First-principles data

crystal & space group & case & functional & average volume per atom [A^3/atom] & observed \\
\hline
CuTi & Amm2, No. 38 & [100] axis strained uniaxially by -2% & DFT-PBE & 14.5 & unstrained CuTi (P4/mmm): volume 14.08 Å³/atom (diffraction) \\
ZnMg$_2$O$_3$ & P$\bar{3}$m1, No. 164 & (0001) in-plane biaxial strain of +3% & PET-OMat-S (machine-learned potential) & 10.3 & - \\
ScP$_2$S$_4$I & P4/mmm, No. 123 & under an applied pressure of 3 GPa & DFT-PBEsol & 22.8 & - \\
Cu$_2$AgPt & R$\bar{3}$m, No. 166 & [0001] axis strained uniaxially by +0.8% & DFT-PBE & 14.5 & - \\
alpha-AlF$_3$ & - & - & PET-OMat-S (machine-learned potential) & 11.6 & volume 10.90 Å³/atom (diffraction) \\
GeSi2 & P-3m1 & +2.4% biaxial strain in the (0001) plane & Tersoff (force field) & 21.6 & - \\
CdSiO$_3$ & Pmn2$_1$, No. 31 & - & SevenNet-l3i5 (machine-learned potential) & 16.7 & CdSiO3 (P21/c): volume 12.62 Å³/atom (293 K, diffraction) \\
AlGaSc$_3$N$_5$ & I4mm, No. 107 & (001) in-plane biaxial strain of -0.75% & DFT-r2SCAN & 10.5 & - \\